| Formula | Space group | Case | Method | Remark | Result | expt. |
|---|---|---|---|---|---|---|
| Ta2VSn | P42/mmc | - | r²SCAN | - | density 12.43 g/cm³; cohesive energy 6.01 eV/atom; states at Fermi level 1.09 per eV per atom | - |
| Sc3Zr3C2S4 | P-6m2 | - | r²SCAN | - | volume 16 Å³/atom | - |
| Eu3SiO5 | I4/mcm | - | PBE | - | energy of formation -2.9 eV/atom | - |
| RbIrF7 | P-1 | - | r²SCAN | - | density 4.81 g/cm³; energy above competing phases 2 meV/atom; cohesive energy 3.48 eV/atom; states at Fermi level 0.46 per eV per atom | - |
| Co5Pd | R32 | - | r²SCAN | - | net moment 1.6 μB/atom | - |
| CsRhTiO4 | Pmmn | - | r²SCAN+rVV10 | - | energy of formation -2.2 eV/atom | - |
| Sc5Ga3 | R-3m | - | r²SCAN | - | density 4.44 g/cm³; energy above competing phases 104 meV/atom; cohesive energy 4.08 eV/atom; states at Fermi level 0.81 per eV per atom | - |
| Li13N3S2 | Amm2 | - | HSE06 | - | calculated least direct gap 3.10 eV | - |
| GdZnSi | P63/mmc | - | PBE | - | largest atomic moment 7.08 μB; magnetisation 1.41 T; size of the spin polarisation at Fermi level 45 %; lead of parallel spins over the best other order 5 meV per magnetic atom | - |
| Na2Mn2OSe2 | I4/mmm | - | r²SCAN | - | density 4.25 g/cm³; energy above competing phases 7 meV/atom; cohesive energy 3.75 eV/atom | - |
| Ba2PbHfO6 | Fm-3m | - | r²SCAN | - | electronic permittivity by r2SCAN 4.64 | - |
| ThRuI | P-3m1 | - | r²SCAN | the magnetic order is undecided | net moment 0.0 μB/atom | - |
| Mg3CoNi2 | Fd-3m | double counting: fixed, kelvin: 600 | PBEsol+DMFT at 600 K with a fixed double counting | - | magnetic ions' share of the states at the poorer edge of the gap by DMFT, taken as 0 if there is no gap or a wide band sets it 0.0 % | - |
| AlB2-type CaB2 | - | - | PBE | - | density 2.80 g/cm³; cohesive energy 4.94 eV/atom; states at Fermi level 0.32 per eV per atom | - |
| BiScO3 | R3c | - | HSE06 | - | calculated band gap 4.2 eV | - |
| Lu2O2IF | Cmcm | - | HSEsol | - | calculated band gap 5.5 eV | - |
| NiFe2O2F4 | P42/mnm | - | r²SCAN+U | - | net moment 0.0 μB/atom | - |
| Na2PtTe2 | Cmc21 | - | r²SCAN | - | net moment 0.0 μB/atom | - |
| LiRuO3 | P6322 | - | r²SCAN | - | volume 9 Å³/atom | - |
| Ni9H | I4/mmm | - | r²SCAN | - | volume 10 Å³/atom | - |
| NbRe6B3 | P63mc | - | r²SCAN | - | density 16.90 g/cm³; energy above competing phases 42 meV/atom; cohesive energy 7.33 eV/atom; states at Fermi level 0.50 per eV per atom | - |
| K2RuCl6 | I4/mmm | - | HSE06 | - | calculated band gap 1.8 eV | - |
| BaPdAs | P-6m2 | - | r²SCAN | - | density 6.73 g/cm³; cohesive energy 4.07 eV/atom; states at Fermi level 0.48 per eV per atom | - |
| K2NiVCl6 | P21/c | - | r²SCAN | - | volume 23 Å³/atom | - |
| BiFeO3 | Cc | - | r²SCAN+U | - | volume 14 Å³/atom | BiFeO3 (R3c): volume 12.47 Å³/atom (295 K, diffraction) |
| LuPtGa | P-62m | - | r²SCAN | - | density 13.06 g/cm³; energy above competing phases 18 meV/atom; cohesive energy 5.45 eV/atom; states at Fermi level 0.69 per eV per atom | - |
| CoIr2Pd2 | R-3m | - | r²SCAN | - | density 15.65 g/cm³; energy above competing phases 48 meV/atom; cohesive energy 5.40 eV/atom; states at Fermi level 0.87 per eV per atom | - |
| Th2Pd | I4/mcm | - | r²SCAN | - | net moment 0.0 μB/atom | - |
| IrO2H | Pnnm | - | r²SCAN+rVV10 | - | density 11.21 g/cm³; cohesive energy 4.76 eV/atom | - |
| LaCoH5 | Immm | - | r²SCAN | - | calculated band gap 1.0 eV | - |
| KNiCl3 | Imma | - | r²SCANh | - | calculated band gap 3.3 eV | - |
| CdCr2SeS3 | Imm2 | - | r²SCAN | - | energy of formation -1.0 eV/atom | - |